r2SCAN+rVV10 gives LiAgPdI$_6$ [R3, No. 146] a formation energy of -0.4 eV/atom. diffusion Monte Carlo on cohesion (with LDA's fixed nodes) gives ClO2F [P1] a cohesive energy by diffusion Monte Carlo of 1.96 eV per atom. r2SCAN+rVV10 gives Na5CuO2S [P4/mmm] a formation energy of -1.3 eV/atom. DFT-r2SCAN gives Sr$_3$Fe$_3$O$_8$ [Cm, No. 8] a theoretical band gap of 0.7 eV. r2SCAN+U predicts that LiMnGaF6 [P42nm] has a volume of 11 Å³/atom. DFT-r2SCAN predicts that CsYSe$_2$ [P6$_3$/mmc, No. 194] has a magnetic moment of 0.0 μB/atom. DFT-r2SCAN gives Na$_5$Mn$_6$Sb$_4$As$_2$ [Cm, No. 8] a theoretical band gap of 0.0 eV. DFT-r2SCAN predicts that Bi$_4$Co$_3$MnO$_{12}$ [P4mm, No. 99] has a formation energy of -1.3 eV/atom. r2SCAN+U fit to orders, Monte Carlo predicts that CoF$_3$ [C222$_1$, No. 20] (transition: Néel) has a Néel temperature by the fit to orders of 308 K. When CoF3 (rhombohedral) is measured, the Néel temperature is 460 K (G-type). DFT-r2SCAN predicts that Rb$_2$K$_2$IrO$_4$ [C2/m, No. 12] has a theoretical least direct gap of 1.05 eV. DFT-r2SCAN predicts that BaMnSi [P4/nmm] has a density of 4.65 g/cm³, a cohesive energy of 3.73 eV/atom and a states at Fermi level of 0.135 per eV per atom. DFT-r2SCAN gives AgIrF$_7$ [Imma, No. 74] a density of 4.80 g/cm³, a cohesive energy of 3.34 eV/atom and a states at Fermi level of 0.60 per eV per atom. DFT-HSE06 gives TlAcS$_4$ [P4/nbm, No. 125] a theoretical band gap of 2.3 eV. r2SCAN+rVV10 gives MnOF [Pmn2$_1$, No. 31] a formation energy of -2.4 eV/atom. r2SCAN+rVV10 gives perovskite BaUS$_3$ (remark: the magnetic order is undecided) a largest atomic moment of 1.88 μB and a magnetisation of 0.17 T. DFT-r2SCAN gives TiFeBN [Cmcm, No. 63] a shear modulus of 194 GPa and a Young's modulus of 473 GPa. DFT-r2SCAN predicts that Li$_4$Ga$_2$GeAs$_2$ [I$\bar{4}$m2, No. 119] has a formation energy of -0.6 eV/atom. DFT-r2SCAN predicts that Ca2Co3Fe2O10 [P1] has a theoretical band gap of 0.8 eV. DFT-PBE gives CsV$_2$F$_6$ [Fd$\bar{3}$m, No. 227] a magnetic moment of 0.6 μB/atom. the free ion's multiplets gives KYbV$_2$O$_7$ [C2, No. 5] a free f ion's effective moment at 300 K of 4.5 μB. DFT-r2SCAN predicts that EuTa$_4$C$_2$N$_3$ [P6$_3$mc, No. 186] has a theoretical band gap of 0.0 eV. DFT-r2SCAN predicts that SrMgSn [F$\bar{4}$3m, No. 216] has a density of 3.79 g/cm³ and a cohesive energy of 2.77 eV/atom. r2SCAN+rVV10 predicts that Tl$_4$SnS$_4$ [P$\bar{4}$2$_1$c, No. 114] has a volume of 30 Å³/atom. In experiments on Tl4SnS4 (P21/c), the volume is 28.52 Å³/atom (293 K, diffraction). HSEsol predicts that NaBaBi [P-62m] has a theoretical band gap of 0.9 eV. DFT-PBE predicts that LuBe$_2$F$_7$ [Cmmm, No. 65] has a density of 2.59 g/cm³, an energy above competing phases of 16 meV/atom and a cohesive energy of 5.52 eV/atom. DFT-r2SCAN predicts that NaLi2LuP2 [P-3m1, #164] has a theoretical band gap of 0.8 eV. DFT-HSE06 predicts that FeMoO4 [F-43m] has a theoretical band gap of 1.2 eV. r2SCAN+U predicts that Mn$_2$CrO$_6$ [P2$_1$/c, No. 14] has a magnetic moment of 0.0 μB/atom. r2SCAN+rVV10 gives ordered InTe$_{0.5}$S$_{0.5}$ [Pmn2$_1$, No. 31] a volume of 28 Å³/atom. r2SCAN+U predicts that Li$_3$MnF$_6$ [C2/m, No. 12] (remark: the magnetic order is undecided) has a largest atomic moment of 4.17 μB, a magnetisation of 0.00 T and a lead of parallel spins over the best other order of 0.0 meV per magnetic atom. DFT-HSE06 gives VReO$_6$ [Pc, No. 7] a theoretical band gap of 2.6 eV. DFT-r2SCAN predicts that TaV$_2$B$_4$ [Immm, No. 71] has a magnetic moment of 0.0 μB/atom.